CrGe [P213], +1% (001) biaxial strain by r²SCAN → magnetic moment 0.99 μB/atom
FeN4 [P-1] by r²SCAN → magnetic moment 0.00 μB/atom
Fe2Co [I4/mmm], at 8 GPa by r2SCAN+rVV10 → magnetic moment 2.44 μB/atom
CuC2N2S2 [P-1] by HSE06+D3(BJ) (remark: not the ground state) → magnetic moment 0.14 μB/atom
PbMnBr2I2 [C2/m] by HSE06+D3(BJ) → magnetic moment 0.83 μB/atom
PtMnS4 [P2/m] by rVV10 (remark: not the ground state) → magnetic moment 0.49 μB/atom
CrMn2Ga [Fm-3m], +1.2% (001) biaxial strain by r²SCAN (remark: doubtful: the run may have ended in a false, metastable or unconverged electronic or spin state) → magnetic moment 2.87 μB/atom
MnV2S4 [P-1] by HSE06 (remark: not the ground state) → magnetic moment 0.00 μB/atom
M'-GdTaO4 by r2SCAN0 → magnetic moment 1.17 μB/atom [lab value: GdTaO4 (C2/c): saturation moment per atom 1.147 μB (powder, saturating magnetisation at 2 K and 9 T)]
Er2ScInO [P4/mmm] by r²SCAN → magnetic moment 1.02 μB/atom
RuCo2Ag [P3m1], 3 GPa by optB86b-vdW → magnetic moment 0.72 μB/atom
HgMn3STe3 [Amm2] by r²SCAN (remark: not the ground state) → magnetic moment 1.87 μB/atom
Mn2PtGe [P4/mmm], -2.4% uniaxial strain parallel to [100] by SCAN → magnetic moment 1.99 μB/atom
Li2MoOF5 [Cm] by vdW-DF2 → magnetic moment 0.11 μB/atom
L12 Ni3Co by LDA (VWN) → magnetic moment 0.89 μB/atom [lab value: Co0.25Ni0.75 (alloy, Fm-3m): saturation moment per atom 0.89 μB]
L12 PtNi3 [Pm-3m], ε_biax = +2% in the (110) plane, all other strains zero by PBEsol → magnetic moment 0.62 μB/atom [lab value: unstrained PtNi3 (Cu3Au type (L1_2), ordered, Pm-3m): saturation moment per atom 0.38 μB (annealed, ordered; extrapolated to 0 K)]
ordered VI0.25Br1.75 [P3m1] by rVV10 (remark: not the ground state) → magnetic moment 1.00 μB/atom
ordered CrIn0.5Ga0.5O4 [Imm2] by HSE06 → magnetic moment 0.17 μB/atom
Co [Pm-3n] by r²SCAN → magnetic moment 1.85 μB/atom [lab value: Co (phase not stated): saturation moment per atom 1.72 μB (saturation, low temperature)]
CuAu-I-type PtMn, +0.8% uniaxial strain parallel to [001] by PBEsol → magnetic moment 0.00 μB/atom
L12 MnNi3 [Pm-3m] by LDA → magnetic moment 1.07 μB/atom [lab value: saturation moment per atom 1.02 μB (Cu3Au type (L1_2))]
Ta2CrCo [Fm-3m], in the Ta2CrRu lattice by r²SCAN → magnetic moment 0.27 μB/atom
MnMg3Se4 [P-42m] by AM05+U+SOC → magnetic moment 0.00 μB/atom
Rb2CrBr4 [I4/mmm] by r²SCAN → magnetic moment 0.57 μB/atom